Cu2Ga2O5 (R3m) by r²SCAN+D3(BJ) → magnetic moment per atom 0.22 μ_B/atom
W2RuPt (Pmmm) by optB88-vdW → volume 15.3 Å³/atom
Sc-Hf-Ru compound Sc4HfRu (P4/mmm) by r2SCAN meta-GGA → unit cell dimension a 3.235 Å, lattice parameter c 12.56 Å, density 5.801 g cm⁻³, mean nearest-neighbour distance 2.945 Å
Sb3AlNAs3 (Cm), -1.5% biaxial strain in the (001) plane by DFT-LDA → energy difference ΔE with respect to the unstrained lattice 2.707 meV atom⁻¹, average in-plane stress (σxx + σyy)/2 (tensile > 0) -1.270 GPa
AgLaTe2 (R-3m) by DD-RSH-CAM → calculated minimum direct band gap 2.391 eV
zinc aluminum selenide (ZnAl2Se4) (P-42m) by HSE06 hybrid DFT → calculated energy gap 3.08 eV [lab value: ZnAl2Se4 (I-4): band gap = 3.52 eV (13 K, optical energy gap)]
AgHg2BSe4 (I-4) by r2SCAN meta-GGA → lowest zone-center optical phonon frequency (negative if imaginary) 13.55 cm⁻¹
Ag2TeI4 (I4/m) by MACE-MPA-0 (machine-learned potential) → volume 40.3 Å³/atom